{"formula": "rhombohedral AlSb (aluminium antimonide)", "sg": "No. 166", "case": "under 8 GPa pressure", "xc": "r²SCAN", "remark": "without LO-TO splitting", "highest optical phonon frequency at Γ [cm^-1]": 234, "observed": "AlSb (F-43m) at ambient pressure: highest zone-centre phonon 319 cm⁻¹ (infrared reststrahlen reflectivity)"}